Calculations on monoclinic NpBr4 (neptunium(IV) bromide) in C2/m with r2SCAN+rVV10 yield a cell volume per atom of 33.6 Å3/atom. Calculations on hexagonal ZrAuGa in P-6m2 with DFT-r2SCAN yield a cell volume per atom of 18.5 Å3/atom. With r2SCAN+rVV10, we obtain for rhombohedral HgGa4As4Se in R3m a cell volume per atom of 23.6 Å3/atom. With r2SCAN+rVV10, we obtain for BaSrPdCu in R3m a cell volume per atom of 33.8 Å3/atom. Calculations on Ag3AsO4 in P-43n with DFT-r2SCAN yield a cell volume per atom of 14.5 Å3/atom. In the lab, Ag3AsO4 (P-43n) shows a volume of 14.31 Å³/atom (diffraction). With DFT-r2SCAN, we obtain for tetragonal Ti3MnFe2 in P4/mmm a cell volume per atom of 12.9 Å3/atom. With DFT-r2SCAN, we obtain for orthorhombic perovskite calcium zirconium trioxide a cell volume per atom of 12.9 Å3/atom. Experimentally, it has a volume of 12.87 Å³/atom (diffraction). With DFT-r2SCAN, we obtain for rhombohedral Li15Nb16O48 in R3 a cell volume per atom of 10.7 Å3/atom. With r2SCAN+U, we obtain for tetragonal BaMn4O8 in I4/m a cell volume per atom of 11.1 Å3/atom. With r2SCAN+U, we obtain for a substitutionally disordered alloy of GdTi0.875Al0.125O3 in Pnma a cell volume per atom of 11.7 Å3/atom. With DFT-r2SCAN, we obtain for tetragonal Ca2Cu6P5 in I4/mmm a cell volume per atom of 15.0 Å3/atom. With r2SCAN+rVV10, we obtain for monoclinic ScAs3S6 in P2_1/m a cell volume per atom of 21.5 Å3/atom.